Formula & Space group & Case & Theory & Remark & Result & measured \\
\hline
trigonal AsCl$_6$MgTl & P312 & - & HSE06 & - & lowest optical-branch frequency at the BZ center (negative for an imaginary mode) 27.51 cm^-1 & - \\
cubic NbO$_3$Pb & Pm-3m & - & r2SCAN & - & bulk modulus K 195 GPa & - \\
rhombohedral Al$_3$GeSr$_2$ & R-3m & - & LDA & - & enthalpy of formation -0.44 eV per atom & - \\
PtAg2Cu3 & P-6m2 & - & HSE06 & - & density of states within about 0.2 eV of the Fermi energy 0.271 states/eV per atom; modulus of rigidity (Hill average) 45.37 GPa; polycrystalline Young's modulus (Hill) 121.8 GPa; C$_{11}$ 218.0 GPa; C$_{12}$ 102.9 GPa; C$_{13}$ 78.44 GPa & - \\
monoclinic ordered Ta$_{0.75}$Nb$_{0.25}$Ga & Cm & - & r2SCAN & - & density of states within about 0.4 eV of the Fermi energy 0.256 states/eV per atom; highest phonon frequency at q = 0 for the cell used in the calculation 304.7 cm^-1; E$_{mix}$ (ref. NbGa and TaGa, both Cmcm) -1.462 meV/atom & - \\
monoclinic HgS$_4$Te$_2$Zn$_5$ & Cm & - & PBEsol & - & modulus of rigidity (Hill average) 25.78 GPa; polycrystalline Young's modulus (Hill) 68.03 GPa; Poisson's ratio ν$_H$ in the Hill approximation 0.319; polycrystalline longitudinal sound velocity 4.200 km/s; transverse acoustic velocity v$_T$ in polycrystalline form 2.164 km/s & - \\
tetragonal Ge$_2$Mo$_2$TaZr & P4mm & - & LAK & - & density of states within about 0.2 eV of the Fermi energy 0.644 states/eV per atom & - \\
monoclinic Cd$_2$HgSe$_2$Te & Cm & - & vdW-DF-C09 & - & calculated electronic band gap 0.16 eV & - \\
Rb2PbF2Cl2 & I4/mmm & - & SevenNet-l3i5 (machine-learned potential) & without LO-TO splitting & maximum zone-center phonon frequency (no LO-TO splitting) 188 cm^-1 & - \\
CrC & Cmcm & on the lattice of CrB & HSE06 & - & calculated electronic band gap 0.00 eV & - \\
TlSeO3F & P21/m & - & LDA & - & mean atomic volume 15.7 Å3/atom & - \\
tetragonal ordered BaS$_{0.25}$Se$_{0.75}$ & P4/mmm & - & HSE03 & - & bulk modulus K 39 GPa & - \\
trigonal CrGa$_2$S$_4$ & P-3m1 & - & rVV10 & without LO-TO splitting & maximum zone-center phonon frequency (no LO-TO splitting) 337 cm^-1 & - \\
Cs2MgC2O6 & R-3m & - & r2SCAN & - & m$_e$* 0.88 mₑ & - \\
orthorhombic AgBPt$_2$ & Cmmm & - & HSE12s & - & calculated electronic band gap 0.00 eV & - \\
SrTiF6 & Fm-3m & - & M08-HX & - & calculated direct band gap 11.23 eV & - \\
orthorhombic CaMg$_2$Se$_3$ & Immm & - & HSE06 & - & calculated electronic band gap 3.13 eV & - \\
C16 NiZr$_2$ & - & +0.75% [110] uniaxial strain & HSE06 & - & lowest optical-branch frequency at the BZ center (negative for an imaginary mode) 122.6 cm^-1 & - \\
BaSrZrPdO6 & F-43m & - & LC-ωPBE & - & modulus of rigidity (Hill average) 111.0 GPa; polycrystalline Young's modulus (Hill) 278.4 GPa; highest phonon frequency at q = 0 for the cell used in the calculation 842.8 cm^-1; Poisson's ratio ν$_H$ in the Hill approximation 0.254; polycrystalline longitudinal sound velocity 7.148 km/s; transverse acoustic velocity v$_T$ in polycrystalline form 4.104 km/s & - \\
CdIn2SnO6 & R3 & -1.5% uniaxial strain along [1-100] & HSE06 & - & calculated direct band gap 2.617 eV & - \\
CsKTiF6 & P312 & - & r2SCAN & doubtful & harmonic mean of the directional hole effective masses 3.854 mₑ & - \\
In2AlP2As & I-4m2 & +0.8% biaxial strain in the (001) plane & LDA & - & E$_{strained}$ − E$_{unstrained}$ 0.937 meV/atom; mean in-plane stress (negative in compression) 0.765 GPa & - \\
hexagonal CaOSrTe & P6$_3$mc & - & HISS & without LO-TO splitting & maximum zone-center phonon frequency (no LO-TO splitting) 577 cm^-1 & - \\
monoclinic ruthenium monoaluminide & Pm & - & HSE06 & - & calculated electronic band gap 0.00 eV & RuAl (Pm-3m): band gap = 0 eV (metallic, no gap) \\
Ti2RuZn & P4/mmm & - & r2SCAN & - & lowest optical-branch frequency at the BZ center (negative for an imaginary mode) 156.4 cm^-1 & - \\
monoclinic BrCl$_2$Tl & Cm & at a pressure of 1.5 GPa & PBEsol+D3(BJ) & - & mean atomic volume 25.7 Å3/atom & - \\
monoclinic As$_4$Ba$_3$Mg$_2$ & C2/m & at a pressure of 4.5 GPa & r2SCAN & - & a 16.72 angstrom; b 4.466 angstrom; cell length c 7.094 angstrom; D$_{calc}$ 5.147 g/cm³; average nearest-neighbour interatomic distance 2.795 angstrom; d$_{min}$(Ba–first shell) 3.215 angstrom & - \\
zinc-blende magnesium monosulfide & - & - & SOGGA11 & - & average ε$_∞$ 4.105; mean long-wavelength refractive index 2.026; birefringence Δn (n$_e$ − n$_o$) 0.000 & MgS (B1, Fm-3m): refractive index = 2.271 (at 589 nm); MgS (rock-salt, Fm-3m): electronic permittivity = 5.11 \\
rhombohedral CCl$_2$Sc$_2$ & R-3m & - & HSE06+D3(BJ) & - & mean atomic volume 17.3 Å3/atom & - \\
trigonal PtS$_3$Se$_3$Sn$_2$ & P3m1 & -2.4% [0001] uniaxial strain & HSE06+D3(BJ) & - & mean atomic volume 21.1 Å3/atom & - \\
BP & R-3m & - & HSE03 & - & calculated electronic band gap 1.32 eV & BP (F-43m): band gap = 2.0 eV (298 K) \\
ReB2-type ruthenium diboride & - & - & PBEsol+DMFT & - & largest long-lived d-shell local moment in the paramagnetic state 0.093 Bohr magnetons; largest instantaneous d-shell magnetic moment 1.526 Bohr magnetons; effective mass enhancement 1.103 & - \\